Simulation summary

- ThZrO<sub>4</sub> (space group C2/c, #15), compare: mixture: DFT-PBEsol volume in PBEsol 13.34 Å³ per atom, formation energy in PBEsol -3.689 eV per atom
- FeCoB (space group P4/mbm, #127): DFT-PBE largest atomic moment 1.94 μB, magnetisation 1.31 T, size of the spin polarisation at Fermi level 42 %, lead of parallel spins over the best other order 61 meV per magnetic atom
- YZnGa (space group P6<sub>3</sub>mc, #186): DFT (r2SCAN) shear modulus 64.1 GPa, Young's modulus 152 GPa
- layered LiCrO<sub>2</sub>: r2SCAN+U bulk modulus 138 GPa; vs experiment: bulk modulus = 161 GPa (powder, 300 K, synchrotron X-ray diffraction in a diamond anvil cell with neon)
- Zr<sub>2</sub>Fe<sub>3</sub>Al (space group P6<sub>3</sub>/mmc, #194): DFT (r2SCAN) volume 15.3 Å³/atom
- NiSbTe (space group P2<sub>1</sub>3, #198): DFT (r2SCAN) density 8.02 g/cm³, energy above competing phases 38 meV/atom, cohesive energy 3.35 eV/atom, states at Fermi level 0.47 per eV per atom
- BaRh<sub>2</sub>P<sub>2</sub> (space group I4/mmm, #139): DFT-PBE net magnetic moment 0.00 μB/atom
- BaCrO<sub>4</sub> (space group I4<sub>1</sub>/a, #88): DFT (r2SCAN) (remark: the crystal is unstable) energy to give off O2 3.58 eV per molecule
- BaAg<sub>2</sub>SiSe<sub>4</sub> (space group I222, #23), gap: HSE06, wavelength: 589, thickness: 500: r2SCAN+rVV10 calculated Kane energy of the transition across the least direct gap 0.07 eV
- FeAsO4 (space group I41md): r2SCAN+U largest atomic moment 3.95 μB, magnetisation 0.00 T, lead of parallel spins over the best other order -91 meV per magnetic atom; vs experiment: FeAsO4 (P21/c): ordered moment = 4.01 μB (for Fe, 4.2 K, time-of-flight neutron powder diffraction)
- Cs<sub>4</sub>BSe<sub>2</sub>I<sub>3</sub> (space group C2/m, #12), ISPIN = 1: DFT (r2SCAN) formation energy -1.35 eV/atom
- wurtzite LiF (space group P6<sub>3</sub>mc, #186): PBE0 calculated least direct gap 10.72 eV, density 2.16 g/cm³; vs experiment: LiF (Fm-3m): band gap = 14.2 eV, density = 2.638 g/cm³ (single crystal, 298 K)